Crystal	Symmetry	Case	Theory	Remark	Volume per atom [Å³ per atom]	observed
KZnSb	P4/nmm	-	DFT (LDA)	-	26.4	KZnSb (P63/mmc): volume = 31.24 Å³/atom (diffraction)
Zr$_{4}$Ta	P$\bar{1}$	-	EAM (force field)	-	21.8	-
Ge$_{2}$SnS$_{2}$Te	P3m1	-	DFT (r2SCAN)	-	25.1	-
Sr2GeSe4	P21/m	-	AM05	-	28.7	Sr2GeSe4 (Ama2): volume = 28.70 Å³/atom (diffraction)
ScInSe$_{2}$	Amm2	-	DFT-PBEsol	-	21.9	-
Na$_{3}$LuBrCl$_{5}$	P1	-	DFT (r2SCAN)	-	26.7	-
MnZn$_{3}$Te$_{4}$	P$\bar{4}$2m	-	PET-OMat-S (machine-learned potential)	-	30.0	-
Ni$_{4}$MgIn$_{5}$Sn$_{2}$	P$\bar{4}$2m	-	SOGGA	-	18.9	-
VIr$_{3}$Al$_{2}$	P4/mmm	-	PET-MAD-S 1.6 (machine-learned potential)	-	13.6	-
NbRh$_{2}$Hg	I4/mmm	(001) biaxial strain, ε = +1%	DFT-PBEsol	-	15.7	-
VSnS2Se2	P-3m1	-1% biaxial strain in the (0001) plane	HSE06+D3(BJ)	-	20.4	-
NiAs-type MgSe	-	(0001) biaxial strain, ε = +0.75%	DFT (r2SCAN)	-	20.7	-
VMo$_{2}$S$_{4}$	C2/m	-	MACE-MPA-0 (machine-learned potential)	not the ground state	16.0	volume = 16.03 Å³/atom (diffraction)
GaAl$_{5}$N$_{4}$P$_{2}$	P3m1	under an applied pressure of 3 GPa	rMS-RPBEl	-	13.3	-
SrPdGa	P$\bar{6}$m2	-	DFT-PBEsol	-	23.7	-
Si	Ia$\bar{3}$	under an applied pressure of 8 GPa	DFT (r2SCAN)	-	17.0	Si (Ia-3) at ambient pressure: volume = 18.26 Å³/atom (diffraction)
CaMgTl2Br3Cl3	P1	-	DFT-PBEsol	doubtful: the cells may differ in a second way, such as a distortion that only some of them made, so their differences needn't come from the stated change	28.2	-
AgCuHgSiTe$_{4}$	I$\bar{4}$	-	DFT-PBEsol	-	28.9	-
GeBrI	C2/m	-	vdW-DF	-	35.5	-
PtNiCu$_{2}$	P4/mmm	-	vdW-DF-cx	-	12.3	-
NOF	P2$_{1}$2$_{1}$2$_{1}$	-	HSE06+D3(BJ)	doubtful: it relaxed to a cell whose proportions differ from the given one's by over 8%	16.5	-
GeSi$_{4}$C$_{4}$Sn	I$\bar{4}$	uniaxially strained by +1.5% along [001]	DFT-PBEsol	-	13.1	-
Fr$_{4}$Na$_{4}$Te$_{3}$Se	I4mm	uniaxially strained by +1% along [110]	DFT (r2SCAN)	-	40.4	-
SrCaPt$_{3}$Zn	R3m	uniaxially strained by +1.5% along [1$\bar{1}$00]	DFT (r2SCAN)	-	19.2	-
BaSrScSbO$_{6}$	Cm	-	hybrid DFT (HSE06)	-	13.4	-
Cu$_{3}$VS$_{2}$Te$_{2}$	Cmm2	-	DFT-PBEsol	-	21.5	-
YTiSi	P4/nmm	-	r2SCAN+rVV10	-	20.4	-
YV$_{2}$Ga$_{2}$	I4/mmm	under an applied pressure of 10 GPa	PET-OMat-S (machine-learned potential)	-	16.4	-
Pb$_{4}$GeSn$_{3}$	Amm2	(010) biaxial strain, ε = -2.4%	PET-MAD-S 1.6 (machine-learned potential)	-	35.7	-
InGaSSe$_{2}$	Cc	-	vdW-DF	-	29.2	-
Ti2TaCd	Fm-3m	-	MS-B86bl	-	17.6	-
CdGaSbSe	R3m	(0001) biaxial strain, ε = -3%	DFT (r2SCAN)	-	27.7	-